| Crystal | Space group | System | Method | Atomic volume [A^3/atom] | expt. |
|---|---|---|---|---|---|
| In2Te | Cmcm | +2% biaxial strain in the (100) plane | MS0 | 30.7 | - |
| Br3ClIn2Se | Fmm2 | - | MACE-MPA-0 (machine-learned potential) | 35.7 | - |
| Ge2SeTe | R-3m | - | r2SCAN0 | 24.1 | - |
| Nb4TeS7 | P3m1 | - | r2SCAN+D3(BJ) | 20.5 | - |
| Cd3S2Te4Zn3 | Cm | - | Stillinger-Weber (force field) | 27.9 | - |
| OSb2Sr4 | I4mm | - | SevenNet-l3i5 (machine-learned potential) | 31.2 | - |
| Ta5Zr | Cmmm | - | SevenNet-0 (machine-learned potential) | 19.0 | - |
| β-As2Te3 | - | -0.8% biaxial strain in the (0001) plane | PET-OMAD-S+D3(BJ) (machine-learned potential) | 25.3 | unstrained As2Te3 (C2/m): volume 28.25 Å³/atom (diffraction) |
| CaFeO4 | I41/a | - | DFT-r2SCAN | 12.2 | - |
| HfSc2Cu3Al6 | C2/m | - | DFT-PBEsol | 15.8 | - |
| Ge2La2TiZr | Immm | - | DFT-r2SCAN | 24.4 | - |
| Pt4S3Se | I-42m | - | DFT-PBEsol | 19.0 | - |
| Cu4Ga2NiPt5 | C2/m | - | SOGGA | 13.1 | - |
| Ag3CuNb6 | Amm2 | - | r2SCAN+D3(BJ)-ATM | 17.0 | - |
| tetradymite-type Sb2SeTe2 | R-3m | - | optPBE-vdW | 32.5 | volume 30.32 Å³/atom (302 K, diffraction) |
| Be2KLiSb2 | P-3m1 | - | DFT-r2SCAN | 22.1 | - |